Calculated properties

Calculations on TiSnSe4 (P2_1/m) with PBE+D3(BJ) yield a formation energy of -0.7 eV per atom.
With DFT (r2SCAN), we obtain for ScTaMnCo (P4mm) a formation energy of -0.1 eV per atom.
Calculations on ZrCoBi (F-43m) with PET-OMat-S (machine-learned potential) yield a formation energy of -0.4 eV per atom.
Calculations on Ga2AlAs2Sb (Imm2) with DFT-PBE yield a formation energy of -0.3 eV per atom.
Calculations on pyrochlore La2Hf2O7 (Fd-3m) with DFT-PBEsol (remark: doubtful: it includes the strain energy of another functional's geometry) yield a formation energy of -3.7 eV per atom.
With DFT-PBE, we obtain for V2NbB3 (P-3m1) a formation energy of -0.5 eV per atom.
With DFT-PBEsol, we obtain for Ti3TaNbRu5 (Pm) a formation energy of -0.6 eV per atom.
Calculations on ordered GaP0.5Sb0.5 (R3m) with DFT (LDA) yield a formation energy of -0.2 eV per atom.
With DFT-PBEsol, we obtain for ordered Zr0.5Ti0.5Si2 (F222) a formation energy of -0.6 eV per atom.
Calculations on ordered Hf0.75Zr0.25O2 (P1) with SevenNet-0 (machine-learned potential) yield a formation energy of -3.5 eV per atom.
With DFT (LDA), we obtain for TiMo7 (Cmmm) (remark: doubtful: it includes the strain energy of another functional's geometry) a formation energy of -0.1 eV per atom.
With DFT (r2SCAN), we obtain for Ti3Co3GeSi2 (P-62m) (remark: doubtful: it includes the strain energy of another functional's geometry) a formation energy of -0.7 eV per atom.
Calculations on a sheet of HfZrS2Se2 (Cm) (1 layer thick) with MACE-MPA-0+D3(BJ) (machine-learned potential) yield a formation energy of -1.4 eV per atom.
With MACE-MPA-0 (machine-learned potential), we obtain for Ga2AlP3 (I-4m2) a formation energy of -0.5 eV per atom.
Calculations on GeSi9C2 (P3m1) with DFT-PBE yield a formation energy of 0.3 eV per atom.
With DFT-PBE, we obtain for PdPt2Ni (Pmmm) a formation energy of 0.0 eV per atom.
With SevenNet-0 (machine-learned potential), we obtain for a sheet of BN (P-6m2) (1 layer) (remark: doubtful: it includes the strain energy of another functional's geometry) a formation energy of -1.3 eV per atom.
Calculations on Y3Sc3FeSbP (Pm) with DFT (r2SCAN) yield a formation energy of -0.7 eV per atom.
With r2SCAN+D3(BJ), we obtain for a sheet of BiBr3 (C2/m) (1 layer) a formation energy of -1.0 eV per atom.
Calculations on PdAg2 (C2/m) with DFT-PBE (remark: doubtful: it includes the strain energy of another functional's geometry) yield a formation energy of 0.0 eV per atom.
With DFT-PBEsol, we obtain for a sheet of NbWMoS6 (Cm) (1 layer thick) (remark: doubtful: it includes the strain energy of another functional's geometry) a formation energy of -1.0 eV per atom.
Calculations on ordered Sn0.5Ge0.25Si0.25 (Cm) with DFT-PBEsol yield a formation energy of 0.1 eV per atom.
With PBE+D3(BJ), we obtain for HfTaTe4 (P2/m) a formation energy of -0.6 eV per atom.
With DFT-PBE, we obtain for HfZrSi2O8 (I-4) a formation energy of -3.0 eV per atom.
Calculations on a sheet of Sb2SeTe2 (R3m) (1 layer thick) with r2SCAN+D4 (remark: doubtful: it includes the strain energy of another functional's geometry) yield a formation energy of -0.1 eV per atom.
Calculations on NaLiPNbS6 (R3) with DFT (r2SCAN) (remark: doubtful: it includes the strain energy of another functional's geometry) yield a formation energy of -0.8 eV per atom.
With DFT-PBEsol, we obtain for InGaAlAs3 (P3m1) a formation energy of -0.3 eV per atom.
With DFT (LDA), we obtain for FePtNi (P3m1) (remark: doubtful: it includes the strain energy of another functional's geometry) a formation energy of 0.0 eV per atom.
With DFT-PBEsol, we obtain for LiAg3C2O6 (P1) a formation energy of -1.1 eV per atom.
Calculations on Ge4BiSb3Te10 (Pm) with PET-OMat-S (machine-learned potential) yield a formation energy of -0.1 eV per atom.
Calculations on a sheet of In2GaSe3 with DFT-PBEsol (remark: doubtful: it includes the strain energy of another functional's geometry) yield a formation energy of -0.5 eV per atom.
Calculations on Ge2Bi2Te5 (Cm) with revTPSS (remark: doubtful: it includes the strain energy of another functional's geometry) yield a formation energy of -0.1 eV per atom. Experimentally, Ge2Bi2Te5 (P-3m1) has a formation enthalpy of -210 kJ/mol (powder, 298 K, EMF of concentration cells).